Calculated properties

Within PBE+U, TaVO5 (Pnma) is found to have a lattice constant a of 12.05 Å, a lattice constant b of 5.614 Å and a lattice constant c of 7.059 Å. In experiments on it, a = 11.86, b = 5.516, c = 6.928 Å (diffraction, on the paper's own axes). Within PBEsol, Ba₃HfSn₂O₉ (P4/mmm) (under 3 GPa pressure) is found to have a lattice constant a of 4.123 Å, a lattice constant c of 12.31 Å, a density of 7.713 g/cm³, a mean distance to the nearest neighbour of 2.225 Å and a mean distance from the Sn site to its 6 nearest neighbours of 2.057 Å. ordered Ga₀.₅Al₀.₅As₀.₅Sb₀.₅ (R3m) (-2% (0001) biaxial strain) was studied in PBE, where its lattice constant a equals 4.162 Å, its lattice constant c equals 20.97 Å, its density equals 4.647 g/cm³, its mean distance to the nearest neighbour equals 2.527 Å, its shortest distance from Ga to its first shell of neighbours equals 2.532 Å and its longest distance from Ga to its first shell of neighbours equals 2.681 Å. Within PBE, Zn₂As₃I (C2/c) (under uniaxial strain of +0.75% in the [010] direction) is found to have a lattice constant a of 8.063 Å, a lattice constant b of 9.441 Å, a lattice constant c of 7.799 Å, a density of 5.480 g/cm³, a mean distance to the nearest neighbour of 2.536 Å and a shortest distance from As to its first shell of neighbours of 2.457 Å. Within PBE+U, Li₃AgCr₂O₆ (C2/m) is found to have a lattice constant a of 5.140 Å, a lattice constant b of 9.051 Å, a lattice constant c of 5.412 Å and a β of the conventional cell of 109.2 °. Within PBE, Ag₅CuSn₂ (Pmm2) (-2% (010) biaxial strain) is found to have a lattice constant a of 4.720 Å, a lattice constant b of 6.109 Å, a lattice constant c of 5.111 Å, a density of 9.468 g/cm³, a mean distance to the nearest neighbour of 2.905 Å and a shortest distance from Cu to its first shell of neighbours of 2.876 Å. YInSc8Ga2N12 (C2/m) was studied in r2SCAN, where its lattice constant a equals 9.031 Å, its lattice constant b equals 9.025 Å, its lattice constant c equals 7.145 Å, its density equals 5.235 g/cm³, its mean distance to the nearest neighbour equals 2.212 Å and its β of the conventional cell equals 108.4 °. AgSbOTe (P3m1) was studied in PBE+D3(BJ), where its lattice constant a equals 3.513 Å, its lattice constant c equals 23.74 Å, its density equals 7.325 g/cm³, its mean distance to the nearest neighbour equals 2.450 Å, its shortest distance from Ag to its first shell of neighbours equals 2.326 Å and its longest distance from Ag to its first shell of neighbours equals 2.926 Å. Within PBEsol, ordered Nb₀.₅Ta₀.₅Si (Pmm2) (under uniaxial strain of -2% in the [001] direction) is found to have a lattice constant a of 3.260 Å, a lattice constant b of 3.993 Å, a lattice constant c of 4.760 Å, a density of 8.846 g/cm³, a mean distance to the nearest neighbour of 2.646 Å and a shortest distance from Ta to its first shell of neighbours of 2.645 Å. Mo₃TlTe₃ (P6₃/m) was studied in PBEsol, where its lattice constant a equals 9.423 Å, its lattice constant c equals 4.562 Å, its density equals 8.285 g/cm³, its mean distance to the nearest neighbour equals 2.835 Å, its shortest distance from Te to its first shell of neighbours equals 2.803 Å and its longest distance from Te to its first shell of neighbours equals 2.854 Å. In the lab, it shows a = 9.441 Å. Within PBEsol, Sr2ZrSnO6 (P4/mmm) (at 6 GPa) is found to have a lattice constant a of 5.711 Å, a lattice constant c of 4.066 Å, a density of 6.025 g/cm³, a mean distance to the nearest neighbour of 2.184 Å and a mean distance from the Zr site to its 6 nearest neighbours of 2.032 Å. W₃Al (Immm) (under uniaxial strain of +2.4% in the [001] direction) was studied in PBE, where its lattice constant a equals 3.166 Å, its lattice constant b equals 4.446 Å, its lattice constant c equals 9.065 Å, its density equals 15.05 g/cm³, its mean distance to the nearest neighbour equals 2.702 Å and its shortest distance from Al to its first shell of neighbours equals 2.729 Å.